Calculations on TiZrSe2Te2 (space group P3m1, trigonal) with TM yield a calculated band gap of 0.00 eV. As measured, unstrained NbFeSr2O6 (cubic double perovskite, Fm-3m) has a band gap of 2.06 eV. Calculations on NbFeSr2O6 (space group C2/m, monoclinic) (+2.4% uniaxial strain along [010], other dimensions held) with DFT (PBEsol) (remark: not the ground state) yield a calculated band gap of 0.00 eV. With r2SCAN0, we obtain for Na2BeGeO4 (space group I-4, tetragonal) a calculated band gap of 7.07 eV. Calculations on TaMo2WO8 (space group P2/m, monoclinic) (+2.25% shear strain between [100] and [001]) with hybrid DFT (HSE06) yield a calculated band gap of 0.00 eV. Calculations on Au3Cu3Pt2 (space group P2/m, monoclinic) with DFT (LDA) yield a calculated band gap of 0.00 eV. With HSE06+D3(BJ), we obtain for Po3AsP (space group P2/c, monoclinic) (+1.5% biaxial strain in the (100) plane) a calculated band gap of 0.00 eV. With hybrid DFT (HSE06), we obtain for Na2ZnSnSe4 (space group I-42m) (I-42m order with 33% unlike pairs) a calculated band gap of 1.15 eV. In the lab, unstrained Mo2C (Pbcn) shows a band gap of 0 eV (a metal, no gap). With HISS, we obtain for orthorhombic Mo2C (+1% biaxial strain in the (100) plane) a calculated band gap of 0.00 eV. With HSE06+D3(BJ), we obtain for MoWSn2S8 (space group P3m1, trigonal) (-1% uniaxial strain along [1-100]) a calculated band gap of 0.28 eV. Calculations on Hg5MgTe6 (space group P3m1, trigonal) (+1% uniaxial strain along [11-20]) with hybrid DFT (HSE06) yield a calculated band gap of 0.22 eV. With LDA+U, we obtain for eriochalcite (H4CuO2Cl2) a calculated band gap of 1.26 eV. Calculations on Sn2Te3 (space group P1, triclinic) (-0.5% biaxial strain in the (001) plane) with hybrid DFT (HSE06) yield a calculated band gap of 0.60 eV. With DFT (LDA), we obtain for SrLi2GeSe4 (space group I-42m, tetragonal) (at 1 GPa) a calculated band gap of 0.98 eV. Calculations on ZnAu2O4 (space group I41/a, tetragonal) with SCAN yield a calculated band gap of 1.65 eV. With vdW-DF2, we obtain for CuPtO2 (space group P2/m, monoclinic) (on the lattice of PtAgO2) a calculated band gap of 0.00 eV. Calculations on HCdOF (space group Pmn21) with QSGW yield a calculated band gap of 5.77 eV. With r2SCAN-L, we obtain for CuCoTi (space group I4mm, tetragonal) (+0.8% biaxial strain in the (001) plane) a calculated band gap of 0.00 eV. With HLE17, we obtain for Sn2VTiS8 (space group P-3m1, trigonal) a calculated band gap of 0.00 eV. Calculations on GeF4 (space group C2/c, monoclinic) (+3% biaxial strain in the (010) plane) with HSE06+D3 yield a calculated band gap of 8.34 eV. With SCAN+rVV10, we obtain for Ba2RuPbS6 (space group P4/mmm) a calculated band gap of 0.00 eV. With HSE06+D3(BJ), we obtain for C14H12N2S4 (space group P-1, triclinic) (at 2 GPa) a calculated band gap of 1.56 eV. With hybrid DFT (HSE06), we obtain for TlCs2Cl5 (space group I4mm, tetragonal) (-1.5% uniaxial strain along [110]) a calculated band gap of 3.62 eV. With MS2, we obtain for ordered Cd0.5Zn0.5S (space group P3m1, trigonal) a calculated band gap of 1.67 eV. Calculations on NiY5Te4 (space group I4/m, tetragonal) with WC yield a calculated band gap of 0.00 eV. With rev-vdW-DF2, we obtain for Mo2S2SeTe (space group P3m1, trigonal) (-2% biaxial strain in the (0001) plane) a calculated band gap of 0.60 eV. With DSH, we obtain for MoWAs2Br2 (space group P3m1, trigonal) (+2% biaxial strain in the (0001) plane, other dimensions held) a calculated band gap of 0.93 eV. With DFT (r2SCAN), we obtain for Co3Ir3Ta2 (space group P-6m2, hexagonal) a calculated band gap of 0.00 eV. Calculations on CsIBr6 (space group R-3) with hybrid DFT (HSE06) yield a calculated band gap of 2.62 eV. With TM, we obtain for ordered In0.875Al0.125Sb (space group Amm2, orthorhombic) (-3% uniaxial strain along [010], other dimensions held) a calculated band gap of 0.22 eV. Calculations on cubic perovskite NpBaO3 with hybrid DFT (HSE06) (remark: doubtful) yield a calculated band gap of 0.00 eV. Calculations on Re2Ti2S7Te (space group Pm, monoclinic) (on the lattice of W2Re2S7Te) with rVV10 yield a calculated band gap of 0.00 eV. With HSE12, we obtain for In4Mn3PdY2 (space group P-4m2, tetragonal) a calculated band gap of 0.00 eV.